Simulation summary

With r2SCAN, we obtain for AlMo5 (Cmmm, orthorhombic) (+0.75% (010) biaxial strain) a unit-cell edge length a of 4.461 Å, a unit cell dimension b of 9.332 Å, a c-axis length of 4.492 Å, a crystal density of 9.000 g/cm³, an average nearest-neighbor distance of 2.685 Å and a d_min(Mo–first shell) of 2.637 Å.

Calculations on GaSc2N3 (Amm2) with r2SCAN yield a reciprocal of the direction-averaged inverse hole effective mass of 0.394 m0.

Calculations on MnFe2CoNi (Fmm2, orthorhombic) (ε_[010] = +2%, uniaxial) with HSE06 yield a calculated energy band gap of 0.0 eV.

Calculations on VClBr3 (Pmn21, orthorhombic) (pressure: 2 GPa) with LDA yield a net magnetization of 0.2 μB per atom.

With PBEsol+DMFT, we obtain for CaFe2Si2 (I4/mmm, tetragonal) (ε_[001] = -1%, uniaxial) a calculated energy band gap of 0.0 eV.

With PBEsol, we obtain for SrN6 (P21/m) (on the lattice of BaN6) an average nearest-neighbor distance of 1.415 Å and a mean distance d_avg of the 9 nearest atoms from the Sr site of 2.870 Å.

Calculations on FeCo2Rh (C2/m) with BLYP yield an average DOS within approximately ±0.2 eV of the Fermi level of 1.296 states/eV per atom, a mean carrier speed at the Fermi energy of 2.641 10⁵ m/s, a degree of spin polarisation around EF of -25.90 % and a maximum spin magnetic moment on a single atom of 2.496 Bohr magnetons.

Calculations on YCuSnS3 (P21/m, monoclinic) (+3% (001) biaxial strain) with PBEsol yield an E_strain of 8.957 meV atom⁻¹ and a mean in-plane stress σ∥ (positive = tensile) of 2.195 GPa.

With SevenNet-0 (machine-learned potential), we obtain for BaIn2SnO6 (R-3) a K0 of 79 GPa.

With PBEsol, we obtain for Mg2MoInO6 (R3, rhombohedral) (+2% (0001) biaxial strain) a maximum spin magnetic moment on a single atom of 0.468 Bohr magnetons, an E_strain of 7.663 meV atom⁻¹ and a mean in-plane stress σ∥ (positive = tensile) of 5.816 GPa.

With HSE06+D3(BJ), we obtain for COSe (R3m) (on the lattice of COS) a c33 of 50.56 GPa, a c44 of 3.25 GPa and a Poisson's ratio (Hill) of 0.273.

Calculations on Ag2CuIn (P3m1, trigonal) (pressure: 16 GPa) with r2SCAN (remark: doubtful) yield an average DOS within approximately ±0.2 eV of the Fermi level of 0.230 states/eV per atom and a mean carrier speed at the Fermi energy of 11.40 10⁵ m/s.

With MACE-MPA-0 (machine-learned potential), we obtain for CaLaSn4 (F-43m) a polycrystalline P-wave velocity of 2.928 km s⁻¹, a polycrystalline transverse sound velocity of 0.963 km s⁻¹ and a Debye temperature derived from elastic moduli of 105.8 K.

With BEEF-vdW, we obtain for PtFe6Ni7 (P4/mmm, tetragonal) (pressure: 3 GPa) a degree of spin polarisation around EF of -48.93 % and a maximum spin magnetic moment on a single atom of 2.683 Bohr magnetons.

With rev-vdW-DF2, we obtain for Sn2GeS6 (R-3, rhombohedral) (pressure: 4 GPa) an electron effective mass of 0.30 m0.

With PBEsol, we obtain for LuCu2O4 (I41/a, tetragonal) (ε_[001] = +1%, uniaxial) an average DOS within approximately ±0.4 eV of the Fermi level of 0.405 states/eV per atom, a degree of spin polarisation around EF of 27.25 %, a maximum spin magnetic moment on a single atom of 0.223 Bohr magnetons, an E_strain of 0.982 meV atom⁻¹ and a σ_uniaxial (tensile > 0) of 3.076 GPa.

Calculations on Ca2CN2H2 (P-3m1, trigonal) (at the lattice parameters of Sr2CN2H2) with PET-OMat-S (machine-learned potential) yield a c44 of 20.25 GPa, a Poisson's ratio (Hill) of 0.136, a polycrystalline P-wave velocity of 5.267 km s⁻¹, a polycrystalline transverse sound velocity of 3.417 km s⁻¹ and a Debye temperature derived from elastic moduli of 432.5 K.

Calculations on ZrRh6Al (P4/mmm, tetragonal) (+2% (001) biaxial strain) with r2SCAN yield an average DOS within approximately ±0.2 eV of the Fermi level of 0.751 states/eV per atom and a mean in-plane stress σ∥ (positive = tensile) of 5.267 GPa.

Calculations on CoRu2Sb (Fm-3m) with RPA@PBEsol (remark: doubtful: it includes the strain energy of another functional's geometry) yield a heat of formation of 0.0 eV atom⁻¹.

Calculations on TiMo3W2PtCu (Pm, monoclinic) with r²SCAN+SOC yield an average DOS within approximately ±0.2 eV of the Fermi level of 0.949 states/eV per atom.

Calculations on MoAs2 (Cmc21, orthorhombic) (-1% (001) biaxial strain) with PBEsol yield an atomic volume of 16 A^3/atom. Measurements on unstrained MoAs2 (C2) find a volume of 16.77 Å³/atom (diffraction).

With PBEsol+DMFT, we obtain for Co3Ni2Cu (P4mm, tetragonal) a calculated energy band gap of 0.0 eV.

With HSE06, we obtain for K2CdSnI6 (R3, rhombohedral) a calculated energy band gap of 1.9 eV.

With SG4, we obtain for γ-TeO2 (ε_[001] = +1%, uniaxial) a strong-absorption onset (α = 10 μm⁻¹) of 3.315 eV, a 589 nm reflectivity of 19.52 %, a real refractive index (589 nm) of 2.583, an imaginary part of the refractive index at 589 nm of 0.000, a real refractive index (193 nm) of 1.963 and an imaginary part of the refractive index at 193 nm of 1.643. In experiments on unstrained TeO2 (P41212), the refractive index is 2.35.

Calculations on Si2GeC3 (Cm) with HSE06 yield a calculated energy band gap of 2.4 eV.

Calculations on Ti3SnO8 (P2, monoclinic) (ε_[100] = -0.75%, uniaxial) with PBEsol yield an electron effective mass of 1.48 m0.

Calculations on Mo2NbTe6 (C2/m, monoclinic) with rev-vdW-DF2 yield a crystal density of 7.465 g/cm³, an average nearest-neighbor distance of 2.732 Å, a unit-cell edge length a of 17.55 Å, a unit cell dimension b of 3.550 Å, a c-axis length of 8.212 Å and a cell angle beta (conventional cell) of 114.0 deg.

Calculations on ZnP2 (R3m, rhombohedral) with optPBE-vdW yield an atomic volume of 17 A^3/atom. Experiment gives ZnP2 (P41212) a volume of 19.99 Å³/atom (diffraction).

With r2SCAN, we obtain for Sr2Au6In (Fm-3m, cubic) (pressure: 0.5 GPa) a unit-cell edge length a of 9.493 Å, a crystal density of 11.43 g/cm³, an average nearest-neighbor distance of 2.858 Å, a d_min(Au–first shell) of 2.711 Å, a maximum first-shell bond length around gold of 2.879 Å and a relative volume change of -0.694 %.

With PBEsol, we obtain for TiCo8 (I4/mmm) (-2.4% uniaxial strain along [001]) an atomic volume of 11 A^3/atom.

Calculations on TiZrCN (P4mm, tetragonal) with HSE06 yield an average DOS within approximately ±0.2 eV of the Fermi level of 0.174 states/eV per atom.

Calculations on CoCuIn (I4mm, tetragonal) (pressure: 4 GPa) with BEEF-vdW yield an average DOS within approximately ±0.2 eV of the Fermi level of 0.673 states/eV per atom and a mean carrier speed at the Fermi energy of 3.035 10⁵ m/s.